Eu3Rh8B6 (Fmmm): calculated and measured properties

### Volume
| source | value | notes |
|---|---|---|
| PBE+U | 14.07 Å³/atom | calculated |
| r2SCAN | 13.71 Å³/atom | calculated |
| expt. | 13.71 Å³/atom | diffraction |